Simulation summary

formula  symmetry  experiment  functional  remark  result
LaFe$_2$Al$_3$  Cmcm, No. 63  -  r²SCAN  -  resistivity–mean free path product along the worst axis 41.4 ×10⁻¹⁶ Ω m²
Ti2Co3Zn  P4/mmm  -  r²SCAN  -  enthalpy of formation -0.31 eV per atom
CsSmGeSe$_4$  P2$_1$2$_1$2$_1$, No. 19  band gap = 2.2 eV  HSE  4f levels left out  calculated minimum direct energy gap 2.63 eV
YbPt3  Pm-3m  -  r²SCAN  -  calculated band gap E$_g$ 0.00 eV
La$_2$RhPd$_2$  Amm2, No. 38  -  r²SCAN  -  average Bader volume of La 21.6 Å^3; average Bader volume of Rh 21.8 Å^3; average Bader volume of Pd 24.4 Å^3
Ag$_3$CrSe$_4$  P$\bar{4}$3m, No. 215  -  r2SCAN+rVV10  -  shear elastic modulus 4.2 GPa; Young's modulus E 11.9 GPa; Poisson's ratio (μ) 0.41; mass density 4.98 g/cm^3; bulk modulus (K) 22.3 GPa; A$_U$ 6.2
LaFeCuSi$_2$  I$\bar{4}$m2, No. 119  -  r²SCAN  -  avg. Bader charge (La) 1.49 e; avg. Bader charge (Fe) -0.02 e; avg. Bader charge (Cu) -0.32 e; avg. Bader charge (Si) -0.58 e
La5RhSb2  Pnma  -  r2SCAN+rVV10  -  magnetization 0.009 T; spin polarization at the Fermi level 1 %